Simulation summary

HSE06 run on In₃Te (space group Imma) finished: calculated VBM–CBM gap = 0.00 eV
HSE06 run on rhombohedral YOF (space group R-3m) finished: calculated VBM–CBM gap = 6.66 eV; vs observed: band gap 7.2 eV (powder)